Calculated properties

| compound | symmetry | system | measured | functional | remark | result |
|---|---|---|---|---|---|---|
| Rh3Cu2Ag2 | I4/mmm, No. 139 | - | - | DFT-r2SCAN | - | calculated band gap 0.00 eV |
| Cs5AuCl4 | C2/m, No. 12 | - | - | revTPSS | doubtful: it includes the strain energy of another functional's geometry | formation energy -1.62 eV/atom |
| TiCo6Al5 | Cmmm, No. 65 | - | - | PBEsol+DMFT | - | largest lasting moment of a d shell in the paramagnet 0.199 μB; largest instantaneous moment of a d shell 1.580 μB; mass enhancement of the quasiparticles 1.438 |
| VFe3 | Pm-3m | - | - | DFT (LDA) | - | volume 10.4 Å³/atom |
| Cd3BeSe4 | R3m, No. 160 | - | - | DFT-r2SCAN | - | elastic constant C13 40.20 GPa; elastic constant C33 109.1 GPa; elastic constant C44 14.73 GPa; Poisson's ratio (Hill average) 0.367; longitudinal speed of sound in a polycrystal 3.771 km/s; transverse speed of sound in a polycrystal 1.728 km/s |
| gray As | - | under uniaxial strain of +4.5% in the [11-20] direction | - | r²SCAN+D3(BJ) | - | energy relative to the unstrained cell 12.75 meV/atom; uniaxial stress, positive in tension 4.365 GPa |
| SO2 | Aea2, No. 41 | pressure: 1 GPa | SO2 (Aea2) at ambient pressure: volume 18.45 Å³/atom (143 K, diffraction) | PET-MAD-S 1.6+D3(BJ) (machine-learned potential) | - | volume 16.3 Å³/atom |
| TaNi2Pd | Pmmn | - | - | DFT-PBEsol | - | reflectance at 589 nm 55.42 %; refractive index at 589 nm 4.470; extinction coefficient at 589 nm 3.191; refractive index at 193 nm 1.399; extinction coefficient at 193 nm 2.330 |
| LiBaYICl5 | P1, No. 1 | - | - | DFT (LDA) | - | calculated smallest direct gap 3.975 eV |
| Cs4RbKBi2 | P-6, No. 174 | - | - | DFT-PBEsol | - | density of states within about 0.4 eV of the Fermi level 0.739 states/eV per atom; energy relative to the P-6m2 order -0.945 meV/atom |
| LaZr2Pb | Cmcm, No. 63 | lattice parameters set to LaZr2Sn values | - | MACE-MPA-0 (machine-learned potential) | - | bulk modulus 67 GPa |
| Fe-langasite Sr3Fe3Si2NbO14 | - | 120° spin configuration | - | DFT-HSE06 | - | calculated smallest direct gap 4.276 eV; energy relative to the parallel start -23.34 meV per Fe atom |
| Ag2CuAl2 | I4/mmm, No. 139 | - | - | vdW-DF3-opt1 | - | calculated band gap 0.00 eV |
| SnSi7C8 | R3m, No. 160 | - | - | GFN1-xTB (tight binding) | - | calculated smallest direct gap 2.443 eV |
| Ni3AuCu2Sb2 | Amm2, No. 38 | - | - | MACE-MPA-0 (machine-learned potential) | - | volume 14.9 Å³/atom |
| VAu5As | P4/mmm, No. 123 | - | - | DFT-PBEsol | not the ground state | lowest optical phonon at the zone centre (negative if imaginary) 54.17 cm⁻¹ |
| Co6Pd2SiGe3 | P3m1, No. 156 | - | - | DFT (LDA) | doubtful: it includes the strain energy of another functional's geometry | formation energy -0.28 eV/atom |
| InAlPAs | P3m1 | - | - | DFT-r2SCAN | doubtful | electron effective mass 0.13 m_e |
| L12 Fe3Pt | Pm-3m | +4.5% uniaxial strain along [110], other dimensions held | - | optB88-vdW | doubtful: the cells may differ in a second way, such as a distortion that only some of them made, so their differences needn't come from the stated change | density of states within about 0.2 eV of the Fermi level 1.141 states/eV per atom |
| In2Al2SbAs3 | Cmmm, No. 65 | - | - | PBEsol+D3 | doubtful: it includes the strain energy of another functional's geometry | formation energy -0.07 eV/atom |
| MgGa2HfO6 | R3, No. 146 | under uniaxial strain of +3% in the [0001] direction | - | DFT-HSE06 | - | lattice constant a 5.096 Å; lattice constant c 14.20 Å; density 6.834 g/cm³; mean distance to the nearest neighbour 1.949 Å; shortest distance from Mg to its first shell of neighbours 2.067 Å; longest distance from Mg to its first shell of neighbours 2.143 Å |
| MgPt2 | Pnma, No. 62 | - | - | DFT-HSE06 | - | formation energy -0.77 eV/atom |
| FeSi2 | Fm-3m | - | - | MS2 | - | density of states within about 0.2 eV of the Fermi level 0.888 states/eV per atom; mean Fermi velocity 4.144 10⁵ m/s |
| VBr3 | C2/m, No. 12 | - | - | rVV10 | - | volume 27.1 Å³/atom |